{"compound": "ordered Sn0.5Ge0.5", "space_group": "P3m1, no. 156", "method": "r2SCAN+D3(BJ)", "theoretical bandgap energy [eV]": 0.0}
{"compound": "LuIn3", "space_group": "Pm-3m", "system": "-3.6% biaxial strain in the (001) plane, other dimensions held", "method": "PBE+D3", "remark": "doubtful", "average Fermi velocity [10⁵ m/s]": 7.011}
{"compound": "Mg2ZnS3", "space_group": "P-3m1", "method": "PBE", "remark": "without LO-TO splitting", "top zone-centre optical mode [cm-1]": 370}
{"compound": "PbCd2S3", "space_group": "Cc", "method": "PBEsol", "CBM effective mass [m_0]": 0.75}
{"compound": "PdPtTe2", "space_group": "P-3m1, no. 164", "system": "ε_[1-100] = +1.2%, uniaxial", "method": "PBEsol", "mean strain normal to the load axis [%]": -0.499}
{"compound": "ordered TiSi0.5Ge0.5", "space_group": "Pmmm, no. 47", "system": "external pressure of 10 GPa", "method": "r²SCAN", "density of states N(E) averaged over approximately EF ± 0.2 eV [states/eV per atom]": 0.497}
{"compound": "MoPtS4", "space_group": "P-6m2, no. 187", "system": "ε_[11-20] = -0.8%, uniaxial", "method": "PBE+D3(BJ)", "density of states N(E) averaged over approximately EF ± 0.2 eV [states/eV per atom]": 0.548, "total energy per atom referenced to zero strain [meV/atom]": 0.430, "uniaxial stress σ (positive in tension) [GPa]": -0.775}
{"compound": "Cs4BiNbI12", "space_group": "R-3m, no. 166", "method": "PET-OMat-S (machine-learned potential)", "ΔEf [eV per atom]": -1.1}
{"compound": "beta-NaFeO2-type ZnGeN2", "system": "ε_[010] = +3%, uniaxial", "measured": "unstrained ZnGeN2 (Pna21): band gap = 3.2 eV", "method": "PBE", "theoretical bandgap energy [eV]": 1.6}
{"compound": "GdCoNi4", "space_group": "Cmmm, no. 65", "system": "ε_[100] = +0.5%, uniaxial", "method": "WC", "density of states N(E) averaged over approximately EF ± 0.2 eV [states/eV per atom]": 1.193, "spin polarization ratio near the Fermi energy [%]": -51.52, "largest on-site spin moment [μ_B]": 6.853}
{"compound": "fluorite HfH2", "space_group": "Fm-3m, no. 225", "method": "PET-OMat-S (machine-learned potential)", "lowest optical-branch frequency at the BZ center (negative for an imaginary mode) [cm-1]": 1002}
{"compound": "Fe3N4", "space_group": "Fd-3m, no. 227", "method": "r2SCAN+rVV10", "theoretical bandgap energy [eV]": 0.0}
{"compound": "ordered Sn0.2Si0.3Ge0.5", "space_group": "R3m, no. 160", "method": "PBE", "theoretical bandgap energy [eV]": 0.0}
{"compound": "InGa2N3", "space_group": "I-4m2, no. 119", "system": "ε_[001] = -1%, uniaxial", "method": "PET-OMat-S (machine-learned potential)", "lowest optical-branch frequency at the BZ center (negative for an imaginary mode) [cm-1]": 125.1}
{"compound": "Bi3SbTe6", "system": "atomically thin sheet", "method": "PBEsol", "unit-cell parameter a [Å]": 4.307, "unit-cell parameter b [Å]": 7.479, "mean nearest-neighbor separation [Å]": 3.037, "thickness d from the bottommost to the topmost atom [Å]": 7.483}
{"compound": "AlBN2", "space_group": "P-4m2, no. 115", "system": "(100) plane strained biaxially by -1%", "method": "PBE", "total energy per atom referenced to zero strain [meV/atom]": 3.505, "⟨σ∥⟩ (tension positive) [GPa]": -6.692}
{"compound": "shandite (Ni3Pb2S2)", "system": "(0001) plane strained biaxially by +3%", "measured": "unstrained Ni3Pb2S2 (R-3m): volume = 17.51 Å³/atom (diffraction)", "method": "PBEsol", "V/N [A^3/atom]": 18}
{"compound": "Co3NiSi8", "space_group": "R-3m, no. 166", "system": "ε_[11-20] = +1%, uniaxial", "method": "PBE", "c lattice constant [Å]": 37.18, "theoretical density [g/cm^3]": 4.917, "mean nearest-neighbor separation [Å]": 2.302, "shortest Ni–neighbor distance in the first coordination shell [Å]": 2.337, "first-shell Ni bond distance (max.) [Å]": 2.383, "mean strain normal to the load axis [%]": -0.306}
{"compound": "Ba2HfZrTe6", "space_group": "P-3m1, no. 164", "method": "PET-MAD-S 1.6 (machine-learned potential)", "remark": "without LO-TO splitting", "top zone-centre optical mode [cm-1]": 206}
{"compound": "ordered In0.5Al0.5Sb", "space_group": "R3m, no. 160", "method": "PET-OMat-S (machine-learned potential)", "shear modulus (VRH average) [GPa]": 21.63, "VRH Young's modulus [GPa]": 55.66, "C11 [GPa]": 76.97, "C12 [GPa]": 29.77, "C13 [GPa]": 24.08, "C33 [GPa]": 81.58}
{"compound": "BaYMn2O5", "space_group": "P4/mmm", "method": "r²SCAN", "remark": "not the ground state", "theoretical bandgap energy [eV]": 0.0}
{"compound": "IrNiSi2", "space_group": "P4mm, no. 99", "method": "PBEsol", "density of states N(E) averaged over approximately EF ± 0.2 eV [states/eV per atom]": 0.417, "average Fermi velocity [10⁵ m/s]": 4.190}
{"compound": "NiSi2", "space_group": "Fm-3m, no. 225", "system": "(110) plane strained biaxially by -0.8%", "method": "r²SCAN", "density of states N(E) averaged over approximately EF ± 0.2 eV [states/eV per atom]": 0.265, "average Fermi velocity [10⁵ m/s]": 6.576}
{"compound": "t-HfO2", "method": "SCAN", "remark": "doubtful: it includes the strain energy of another functional's geometry", "energy difference ΔE with respect to the C2/m phase [meV/atom]": -29.85}
{"compound": "TiNi3", "space_group": "Pm-3m, no. 221", "system": "keeping the TiPt3 lattice", "method": "PET-OMat-S (machine-learned potential)", "incompressibility [GPa]": 42}
{"compound": "BaPI", "space_group": "Cc, no. 9", "system": "(010) plane strained biaxially by +2.4%", "method": "PET-OMat-S (machine-learned potential)", "lowest optical-branch frequency at the BZ center (negative for an imaginary mode) [cm-1]": 14.19}
{"compound": "LiInPI", "space_group": "R3m, no. 160", "method": "r²SCAN", "remark": "doubtful", "hole conductivity effective mass (directional harmonic mean) [m_0]": 0.400}
{"compound": "GeTe", "system": "atomically thin sheet", "method": "PBEsol", "hole conductivity effective mass (directional harmonic mean) [m_0]": 0.073}
{"compound": "SiSe2", "space_group": "I-42d, no. 122", "method": "PET-OMat-S (machine-learned potential)", "C44 [GPa]": 20.03, "Poisson's ratio (Voigt–Reuss–Hill average)": 0.220, "polycrystalline P-wave velocity [km/s]": 3.092, "transverse sound velocity vt of the polycrystalline aggregate [km/s]": 1.852, "θD from elastic constants [K]": 201.4}
{"compound": "α-CsCl", "system": "(111) plane strained biaxially by -0.75%", "measured": "unstrained CsCl (Pm-3m): electronic permittivity = 2.6", "method": "PBE", "lowest optical-branch frequency at the BZ center (negative for an imaginary mode) [cm-1]": 71.21, "mean clamped-ion dielectric constant": 2.762}
{"compound": "SnMoTe4", "space_group": "P3m1, no. 156", "method": "vdW-DF-C09", "density of states N(E) averaged over approximately EF ± 0.2 eV [states/eV per atom]": 0.634}
{"compound": "ordered In0.5Sc0.5N", "space_group": "P3m1, no. 156", "system": "(0001) plane strained biaxially by -1%", "method": "PBE", "remark": "doubtful", "hole conductivity effective mass (directional harmonic mean) [m_0]": 1.089}